When Co3Ag3Cu3InPd2 in No. 156 is calculated with PBE, the density of states within about 0.4 eV of the Fermi level is 0.705 states/eV per atom, the spin polarisation near the Fermi level is -52.44 % and the largest spin moment on one atom is 1.665 μB.
We ran r2SCAN+D3(BJ) on PtSeTe in No. 156 and found that its lattice constant a is 3.903 Å and its lattice constant c is 5.099 Å.
When TlGaTe2 (thallium gallium telluride) in No. 140 is calculated with PBE, the energy of formation is -0.37 eV/atom.
We ran WC on zincblende gallium antimonide and found that its highest zone-centre vibration of the computed cell is 221.3 cm⁻¹.
Measurements on InN (P63mc) find an electron affinity of 5.8 eV. We ran PBEsol on wurtzite indium nitride(10-10) surface (12.3 Å film) and found that its electron affinity is 4.98 eV.
We ran LAK on Al3NPAs(010) surface in No. 44 (7.4 Å film) and found that its ionization energy is 4.95 eV.
We ran PBE on C40 niobium disilicide(0001) surface in No. 181 (4.4 Å film) (remark: doubtful: it includes the strain energy of another functional's geometry) and found that its surface energy is 2.10 J/m2.
We ran r2SCAN on the (001) surface of CoCu in P2/m (12.1 Å film) and found that its density of states within about 0.2 eV of the Fermi level is 0.495 states/eV per atom, its spin polarisation near the Fermi level is -39.27 % and its largest spin moment on one atom is 1.948 μB.
When the (11-20) surface of BaYbPBr in R3m (6.7 Å film) is calculated with PBE, the mean distance to the nearest neighbour is 2.879 Å, the distance between the film's outermost nuclei is 4.810 Å and the shortest distance between two atoms is 2.730 Å.
We ran r2SCAN on a neutral P vacancy in Al3NPSb in Cm (36-atom cell) and found that its mean outward shift of the defect site's first shell of neighbours is -0.204 Å and its largest shift of a host atom is 0.425 Å.
We ran r2SCAN on Ti5RuAl10 in No. 99 and found that its lattice constant a is 3.894 Å and its lattice constant c is 16.30 Å.
We ran PBE on A-type lanthanum oxide(0001) surface (12.4 Å film) and found that its ionization energy is 5.55 eV.
When a neutral Sb interstitial in SnGeSb4Te8 in P1 (28-atom cell, from the pure elements) is calculated with PBE, the defect formation energy is 0.01 eV.
We ran PBEsol on the (100) surface of NbTiO4 in I-4m2 (5.9 Å film) and found that its net moment is 0.01 μB/atom.
Experiment gives bulk GaPO4 (P3121) a band gap of 7.1 eV. We ran HSE06@PBE on the (110) surface of GaPO4 in C2221 (9.7 Å film) and found that its computed smallest direct gap is 6.005 eV.
Experiment gives Nb2O5 (phase not stated) an ionisation energy of 7.79 eV. When the (100) surface of R-Nb2O5 in C2/m (19.3 Å film) is calculated with LDA, the ionization energy is 6.12 eV.
We ran revPBE+D3(BJ) on CuInSSe(010) surface in No. 9 (12.1 Å film) and found that its electron affinity is 4.17 eV.
We ran r2SCAN on CSi3 in No. 160 and found that its computed band gap is 0.00 eV.
When WMo3S8 in No. 25 is calculated with PW91, the hole mass (harmonic mean over directions) is 0.763 m_e.
When a neutral Hf vacancy (next to 1 C and 1 N) in Hf6Al2CN in No. 12 (30-atom cell, from the pure elements) is calculated with MACE-MPA-0 (machine-learned potential), the defect formation energy is 3.42 eV.
When AuNi3Sn4 in No. 10 is calculated with PBE, the density of states within about 0.4 eV of the Fermi level is 0.473 states/eV per atom.
We ran LDA on HfMoN2 in P-6m2 and found that its density of states within about 0.4 eV of the Fermi level is 0.423 states/eV per atom.
When a neutral La vacancy in LaYAl2O6 in R32 (40-atom cell, from the pure elements) is calculated with r2SCAN (remark: doubtful: it includes the strain energy of another functional's geometry), the defect formation energy is 13.97 eV.
We ran PBE on the (0001) surface of hcp Sc in P63/mmc (10.2 Å film) and found that its density of states within about 0.2 eV of the Fermi level is 2.561 states/eV per atom.
When tetragonal hafnium oxide(100) surface (8.9 Å film) is calculated with rev-vdW-DF2 (remark: doubtful: it includes the strain energy of another functional's geometry), the surface energy is 1.80 J/m2.
We ran r2SCAN+D4 on AuBi2(111) surface in No. 225 (8.2 Å film) and found that its work function is 4.08 eV.
We ran r2SCAN on a Cl-for-Se substitution in Sn2CdSeTe2 in No. 156 (1 in 4) and found that its density of states within about 0.4 eV of the Fermi level is 0.197 states/eV per atom.
We ran PET-OMAD-S (machine-learned potential) on NbMo2 in Fmmm and found that its bulk modulus is 222 GPa.
When a sheet of WMoO4 is calculated with PBEsol, the electron affinity is 5.32 eV.
When a neutral Ga-on-P antisite in InGaP2 in R-3m (28-atom cell) is calculated with r2SCAN, the mean outward shift of the defect site's first shell of neighbours is 0.235 Å and the largest shift of a host atom is 0.430 Å.
We ran PBE on Bi substituting for Se (next to 2 Cd and 2 Hg) in MgCdHg2Se4 in Pmm2 (1 in 16) and found that its computed gap between filled and empty levels is 0.000 eV.
When luzonite-type InGa3N4 is calculated with PBE, the transverse speed of sound in a polycrystal is 3.702 km/s and the elastic Debye temperature is 525.0 K.